First-principles data

We ran r²SCAN+rVV10 on AlGeTaO6 in P42nm and found that its total magnetic moment per atom is 0.00 μ_B/atom.
We ran DFT (r2SCAN) on Hf15MoGe16 in Cm and found that its calculated density is 11.35 g/cm^3, its formation energy with respect to competing phases is 54 meV atom⁻¹, its cohesive energy per atom is 5.72 eV per atom and its Fermi-level density of states is 0.31 per eV per atom.
We ran hybrid DFT (HSE06) on Sr15Ti16TeO48 in Fmm2 and found that its formation enthalpy is -3.17 eV per atom.
We ran DFT (r2SCAN) on ThMn2B2C in I4/mmm and found that its K_0 is 137 GPa.
When a (0001)-oriented surface of Cu7Sn6Bi2 in P-3m1 (slab: large) is calculated with DFT (r2SCAN), the adsorption energy E_ads of H at the r2SCAN level is 0.55 eV.
We ran r²SCAN+rVV10 on Mg3HgSe3S in R3m and found that its calculated density is 4.36 g/cm^3, its formation energy with respect to competing phases is 57 meV atom⁻¹ and its cohesive energy per atom is 3.34 eV per atom.
We ran DFT (r2SCAN) on NaLiMg2Sb2O8 in I-4 and found that its volume is 11.7 A^3/atom.
When Co14Ni in P42/mnm is calculated with DFT (r2SCAN), the volume is 10.9 A^3/atom.
When AgHgVO4 in Fdd2 is calculated with DFT (r2SCAN), the minimum swap energy ΔE_swap over pairs of unlike atoms is 0.18 eV.
When Mo15S19 in P63/m is calculated with DFT (r2SCAN) (remark: the magnetic order is undecided), the maximum local magnetic moment is 0.07 μ_B, the magnetisation μ_0M is 0.01 T, the Fermi-level spin polarization magnitude is 17 % and the energy of the lowest non-ferromagnetic order relative to the ferromagnetic state is 1 meV per magnetic atom.
When Rh3BO6 in Pnma is calculated with DFT (r2SCAN), the total magnetic moment per atom is 0.00 μ_B/atom.
Experimentally, Li2MoO4 (R-3) has a density of 3.03 g/cm³ (single crystal). We ran DFT (r2SCAN) on Li2MoO4 in Fd-3m and found that its calculated density is 3.88 g/cm^3, its formation energy with respect to competing phases is 15 meV atom⁻¹ and its cohesive energy per atom is 5.19 eV per atom.
When GaOF in Pmmn is calculated with optB86b-vdW, the calculated density is 5.21 g/cm^3 and the formation energy with respect to competing phases is 52 meV atom⁻¹.
We ran hybrid DFT (HSE06) on Y3SiO5N in Cmc21 and found that its computed band gap is 4.81 eV.
We ran DFT (PBEsol) on double perovskite strontium yttrium niobate and found that its K_0 is 146 GPa.
In experiments on FePO4 (P3121), the volume is 13.66 Å³/atom (293 K, diffraction). We ran r²SCAN+U+rVV10 on ferric orthophosphate (FePO4) in P-1 and found that its volume is 12.3 A^3/atom.
We ran HSE06, as a correction to r²SCAN+rVV10 on a (1 0 0)-oriented surface of TlIn2(OH)F8·H2O in P21/m (remark: from the mean of two faces 0.6 eV apart; a learned potential puts a cut that couldn't be used 0.10 J/m² lower) and found that its IP (HSE06) is 9.96 eV and its electron affinity χ of the lowest-energy surface calculated with HSE06 is 5.81 eV.
In experiments on TaN (P-62m), the density is 13800 kg/m³ (ε, hexagonal) and the cohesive energy is 7.8 eV per atom (hexagonal, atomization enthalpy at 298 K, thermochemical cycle). When epsilon-tantalum(III) nitride in P-62m is calculated with DFT (r2SCAN), the calculated density is 14.25 g/cm^3, the formation energy with respect to competing phases is -108 meV atom⁻¹, the cohesive energy per atom is 7.73 eV per atom and the Fermi-level density of states is 0.08 per eV per atom.
When a (1 1 1)-oriented surface of Fe3AlSi2 in P4/mmm (non-spin-polarized) is calculated with DFT (r2SCAN), the surface energy per unit area is 2.80 J m⁻².
We ran DFT (r2SCAN) on Rb4Co2W2N7 in P-1 and found that its formation enthalpy is -0.39 eV per atom.
When the (001) surface of SrBeGeO4 in Cc is calculated with DFT (r2SCAN) (remark: may be polar), the surface energy per unit area is 1.34 J m⁻².
When MnGa4Al in I4/mcm is calculated with DFT (r2SCAN), the shear modulus G is 33 GPa and the E is 85 GPa.
We ran r²SCAN+rVV10, without spin-orbit coupling, averaged at 300 K, over all directions on CsKAgNbS4 in C2/c and found that its direction-averaged hole mass is 1.97 mₑ.
We ran r²SCAN+rVV10 on CsRbS4 in I-42d and found that its formation enthalpy is -0.83 eV per atom.